monoclinic Cu<sub>2</sub>SiS<sub>3</sub>, -1.5% biaxial strain in the (001) plane by r2SCAN+D3(BJ)-ATM => orientationally averaged effective hole mass (harmonic average) 0.670 m₀, E<sub>strain</sub> 4.533 meV/atom, mean in-plane stress (negative in compression) -2.840 GPa
MoPdTe<sub>4</sub> (#14) by r2SCAN meta-GGA => formation energy per atom -0.2 eV atom⁻¹
Ca<sub>5</sub>Au<sub>2</sub> (#15) by r2SCAN meta-GGA => length of lattice vector a 16.84 Å, b lattice parameter 6.913 Å, lattice parameter c 7.721 Å, crystallographic density D<sub>x</sub> 4.431 g/cc, average nearest-neighbor distance ⟨d<sub>NN</sub>⟩ 3.011 Å, cell angle beta (conventional cell) 97.66 ° [measured: a = 16.857, b = 6.809, c = 7.746 Å (diffraction, on the paper's own axes)]
Ag<sub>2</sub>GeS<sub>3</sub> (#36), -1.2% uniaxial strain along [010] by PET-MAD-S 1.6 (machine-learned potential) => E<sub>strain</sub> 0.391 meV/atom, uniaxial tensile stress (negative in compression) -0.451 GPa
Ni<sub>3</sub>Ga (#139) by r2SCAN meta-GGA => Debye temperature from elastic constants 413.4 K
Zr3Pt4Sb4 (I-42m) by r2SCAN+D3(BJ) => cell volume per atom 23 A^3/atom
NiCu3Al4 (Cmmm) by MACE-MPA-0 (machine-learned potential) (remark: doubtful: it relaxed to a cell whose proportions differ from the given one's by over 8%) => formation energy per atom -0.3 eV atom⁻¹
Rb<sub>2</sub>Sc<sub>2</sub>Bi<sub>2</sub>Se (#139) by PET-OMat-S (machine-learned potential) => compression modulus 23 GPa